Formula & Space group & System & Functional & Remark & Result & experimental value \\
\hline
Zr6NiTe2 & P-62m & - & r²SCAN & - & volume 21.2 Å3/atom & - \\
Zn2Sn3O8 & P63mc & Sb substituting for Zn (4-fold site), 1 in 4 & r²SCAN & doubtful & cell length c 9.322 Å & - \\
MgZnO$_{2}$ & Pmc2$_{1}$, #26 & (010)-oriented surface, 16.8 Å thick film & HSE06@PBE & - & calculated E$_{g}$^dir 3.471 eV & MgZnO2 (alloy, P63mc): band gap 4.5 eV (film) \\
K2HCl & R-3m & - & PBE & - & reciprocal of the direction-averaged inverse hole effective mass 4.989 m_0; Hill-averaged shear modulus G$_{H}$ 8.99 GPa; isotropic Young's modulus in the Voigt–Reuss–Hill (VRH) scheme 22.44 GPa; single-crystal elastic constant C11 25.08 GPa; single-crystal elastic constant C12 9.31 GPa & - \\
SnGeSe$_{2}$ & P2$_{1}$/m, #11 & ultrathin sheet, 2-layer & GLLB-SC & - & reciprocal of the direction-averaged inverse hole effective mass 0.331 m_0 & - \\
cubic CsCdCl$_{3}$ & - & - & RPBE & - & volume 31.4 Å3/atom & volume 28.12 Å³/atom (diffraction) \\
Al$_{2}$PAs & P3m1, #156 & (11-20)-oriented surface, 9.9 Å thick film & HSE06 & - & E$_{vac}$ − E$_{CBM}$ 3.66 eV & - \\
LiNbO3-type LiTaO$_{3}$ & - & neutral native Li interstitial, simulation box of 40 atoms & SCAN & doubtful & net spin magnetization integrated over the cell 0.259 μ_B; largest on-site spin moment 0.057 μ_B & - \\
orthorhombic MgSiN$_{2}$ & Pna2$_{1}$, #33 & Ga dopant on a Si site, on 1 of 8 sublattice sites & PBE+D3 & doubtful: the moment doesn't fit the electron count, so bands are partly filled on this k-mesh & net spin magnetization integrated over the cell 0.871 μ_B; largest on-site spin moment 0.149 μ_B & - \\
1T-SnSSe & - & ultrathin sheet, 3-layer & LDA & - & cleaving energy 0.20 J m⁻² & - \\
Hf$_{3}$ZrSe$_{8}$ & P2/m, #10 & ultrathin sheet, 2-layer & optB88-vdW & - & ionization energy 5.74 eV & - \\
Ga3Al2N5 & I-4m2 & Zn substituting for Al, 10% Zn & HSE06 & - & calculated maximum bandgap in the neighbourhood of the Fermi energy 3.290 eV; calculated energy gap between occupied and unoccupied states 0.000 eV; net spin magnetization integrated over the cell 0.995 μ_B; largest on-site spin moment 0.122 μ_B & Al0.4Ga0.6N (alloy, wurtzite, P63mc): band gap 4.22 eV (film, 295 K, optical transmission) \\
BeZn$_{4}$Se$_{5}$ & I-4m2, #119 & (100)-oriented surface, 5.9 Å thick film & PBE & - & ionization energy 5.66 eV & - \\
Al5PAs4 & I-4 & (100) surface, 4.5 Å film & HSE06@PBE & - & ionization energy 5.98 eV & - \\
MoWSSe3 & P3m1 & neutral S-on-W antisite, 24-atom cell, from the pure elements & r2SCAN+rVV10 & doubtful: it includes the strain energy of another functional's geometry & formation enthalpy 5.84 eV & - \\
PtGe2 & Pnnm & - & PBEsol & - & volume 17.5 Å3/atom & volume 17.39 Å³/atom (diffraction) \\
ZrNi$_{4}$Zn & F-43m, #216 & - & PBE & - & near-Fermi-level density of states (DOS, window half-width ≈ 0.4 eV) 0.678 states/eV per atom & - \\
WSeS & P-1 & Bi substituting for Se (site 1 of 2), 1 in 8 & HSE06 & doubtful & net spin magnetization integrated over the cell 0.500 μ_B; largest on-site spin moment 0.079 μ_B & - \\
LaO & Fm-3m, #225 & (110)-oriented surface, 7.2 Å thick film & MACE-MPA-0 (machine-learned potential) & - & specific surface energy 1.17 J m⁻² & - \\
MgSn$_{2}$O$_{3}$ & P2$_{1}$/m, #11 & - & PBE & - & unit-cell edge length a 6.447 Å; b lattice parameter 3.978 Å; cell length c 8.833 Å; crystal density 4.551 g cm⁻³; avg. NN distance r$_{NN}$ 2.098 Å; conventional unit-cell parameter β 93.96 deg & - \\
Ge$_{5}$Si & R3, #146 & Ga dopant on a Si site (site 2 of 2), on 1 of 4 sublattice sites & PBE & - & unit-cell edge length a 6.965 Å; cell length c 20.04 Å; average of the 4 shortest interatomic distances from the doping site 2.478 Å; ΔV$_{atom}$/V$_{atom}$ 0.536 % & - \\
Sn$_{3}$Ge$_{4}$Si$_{5}$ & P3m1, #156 & neutral Si-site vacancy (site 4 of 5), simulation box of 36 atoms & r2SCAN+rVV10 & doubtful & net spin magnetization integrated over the cell 0.000 μ_B & - \\
NaLi$_{2}$AgCl$_{4}$ & R3m, #160 & - & PET-OMat-S (machine-learned potential) & - & Hill-averaged shear modulus G$_{H}$ 11.27 GPa; isotropic Young's modulus in the Voigt–Reuss–Hill (VRH) scheme 30.06 GPa; highest zone-center phonon frequency of the computed cell 347.8 1/cm & - \\
ZrVP & Pnma, #62 & (100)-oriented surface, 6.6 Å thick film & PET-MAD-S 1.6 (machine-learned potential) & - & specific surface energy 2.46 J m⁻² & - \\
InGa$_{3}$Se$_{2}$S$_{2}$ & P3m1, #156 & - & PBE+D3(BJ) & - & unit-cell edge length a 3.748 Å; cell length c 15.97 Å & - \\
CaF2-type CoSi$_{2}$ & - & (111)-oriented surface, 9.3 Å thick film & LDA & - & near-Fermi-level density of states (DOS, window half-width ≈ 0.2 eV) 0.676 states/eV per atom & - \\
SnSiGe2 & P3m1 & - & PET-MAD-S 1.6 (machine-learned potential) & - & volume 25.3 Å3/atom & - \\
face-centered cubic Al & - & (001)-oriented surface, 4.0 Å thick film & MACE-MPA-0 (machine-learned potential) & - & specific surface energy 0.92 J m⁻² & Al (Fm-3m): mean surface energy 0.98 J/m² \\
NbMoS$_{2}$Se$_{2}$ & P-6m2, #187 & - & PBE+D3(BJ) & - & near-Fermi-level density of states (DOS, window half-width ≈ 0.4 eV) 0.398 states/eV per atom & - \\
fcc Cu & - & (001)-oriented surface, 3.6 Å thick film & PBEsol & - & near-Fermi-level density of states (DOS, window half-width ≈ 0.2 eV) 0.336 states/eV per atom & - \\
WIrO4 & Cmmm & (010) surface, 10.0 Å film & PBEsol & - & specific surface energy 1.10 J m⁻² & - \\
NaCl-type SrSe & - & - & r²SCAN & - & formation energy -2.38 eV atom⁻¹ & formation enthalpy -385.8 kJ/mol (298 K) \\